{"compound": "orthorhombic barium strontium calcium selenide BaSr2CaSe4", "space_group": "Cmmm", "method": "DFT (r2SCAN)", "lattice constant a [Å]": 8.896, "lattice constant b [Å]": 12.57, "lattice constant c [Å]": 4.439, "density [g/cm³]": 4.473, "mean distance to the nearest neighbour [Å]": 3.087, "shortest distance from Sr to its first shell of neighbours [Å]": 3.144}
{"compound": "hexagonal zirconium indium nitride Zr2InN", "space_group": "P63/mmc", "system": "biaxially strained by -1% in the (11-20) plane", "method": "DFT (r2SCAN)", "lattice constant a [Å]": 3.273, "lattice constant c [Å]": 14.75, "density [g/cm³]": 7.491, "mean distance to the nearest neighbour [Å]": 2.466, "shortest distance from Zr to its first shell of neighbours [Å]": 2.256, "longest distance from Zr to its first shell of neighbours [Å]": 2.275, "experiment": "unstrained Zr2InN (MAX phase, P63/mmc): a = 3.27, c = 14.83 Å; unstrained Zr2InN (P63/mmc): density = 7.53 g/cm³ (theoretical density from lattice parameters)"}
{"compound": "Pd9InSb2", "space_group": "P-3m1", "method": "DFT (r2SCAN)", "lattice constant a [Å]": 5.673, "lattice constant c [Å]": 6.933, "density [g/cm³]": 11.31, "mean distance to the nearest neighbour [Å]": 2.826, "shortest distance from Sb to its first shell of neighbours [Å]": 2.817, "longest distance from Sb to its first shell of neighbours [Å]": 2.848}
{"compound": "Zr2S2SeTe", "space_group": "P3m1", "method": "r2SCAN+rVV10", "lattice constant a [Å]": 3.768, "lattice constant c [Å]": 12.42, "density [g/cm³]": 4.927, "mean distance to the nearest neighbour [Å]": 2.663}
{"compound": "rhombohedral Zn3CaSeTe3", "space_group": "R3m", "method": "DFT (r2SCAN)", "lattice constant a [Å]": 4.382, "lattice constant c [Å]": 43.70, "density [g/cm³]": 4.784, "mean distance to the nearest neighbour [Å]": 2.621, "shortest distance from Zn to its first shell of neighbours [Å]": 2.465, "longest distance from Zn to its first shell of neighbours [Å]": 2.682}
{"compound": "tetragonal AgLaOSe", "space_group": "P4/nmm", "method": "DFT (r2SCAN)", "lattice constant a [Å]": 4.129, "lattice constant c [Å]": 9.420, "density [g/cm³]": 7.068, "mean distance to the nearest neighbour [Å]": 2.582, "shortest distance from O to its first shell of neighbours [Å]": 2.392, "longest distance from O to its first shell of neighbours [Å]": 2.392, "experiment": "a = 4.125, c = 9.3 Å"}
{"compound": "rhombohedral scandium yttrium aluminum nitride Sc2YAl2N5", "space_group": "R3m", "system": "biaxially strained by +3% in the (0001) plane", "method": "hybrid DFT (HSE06)", "lattice constant a [Å]": 3.211, "lattice constant c [Å]": 37.67, "density [g/cm³]": 4.484, "mean distance to the nearest neighbour [Å]": 2.219, "shortest distance from Al to its first shell of neighbours [Å]": 2.157, "longest distance from Al to its first shell of neighbours [Å]": 2.182}
{"compound": "hexagonal hafnium indium nitride Hf2InN", "space_group": "P63/mmc", "method": "DFT (r2SCAN)", "lattice constant a [Å]": 3.235, "lattice constant c [Å]": 14.77, "density [g/cm³]": 12.05, "mean distance to the nearest neighbour [Å]": 2.454, "shortest distance from Hf to its first shell of neighbours [Å]": 2.247, "longest distance from Hf to its first shell of neighbours [Å]": 2.247, "experiment": "c = 14.74 Å (Cr2AlC type)"}
{"compound": "monoclinic Pb4SSe2Te", "space_group": "P2/m", "system": "biaxially strained by -1.6% in the (001) plane", "method": "DFT (r2SCAN)", "lattice constant a [Å]": 7.499, "lattice constant b [Å]": 4.331, "lattice constant c [Å]": 7.724, "density [g/cm³]": 8.022, "mean distance to the nearest neighbour [Å]": 3.064, "shortest distance from S to its first shell of neighbours [Å]": 3.055}
{"compound": "orthorhombic Hf-Ru-Ga compound HfRu2Ga", "space_group": "Immm", "method": "DFT (r2SCAN)", "lattice constant a [Å]": 4.405, "lattice constant b [Å]": 4.413, "lattice constant c [Å]": 6.232, "density [g/cm³]": 12.34, "mean distance to the nearest neighbour [Å]": 2.697, "mean distance from Ga to its 8 nearest neighbours [Å]": 2.700}
{"compound": "triclinic GaAgMgSe2S", "space_group": "P1", "method": "hybrid DFT (HSE06)", "lattice constant a [Å]": 7.090, "lattice constant b [Å]": 7.091, "lattice constant c [Å]": 7.183, "density [g/cm³]": 4.439, "mean distance to the nearest neighbour [Å]": 2.394}
{"compound": "orthorhombic Ag-In-Sn compound AgIn2Sn2", "space_group": "Fmm2", "method": "DFT (PBEsol)", "lattice constant a [Å]": 4.636, "lattice constant b [Å]": 4.683, "lattice constant c [Å]": 21.94, "density [g/cm³]": 8.017, "mean distance to the nearest neighbour [Å]": 3.112, "mean distance from Ag to its 12 nearest neighbours [Å]": 3.101}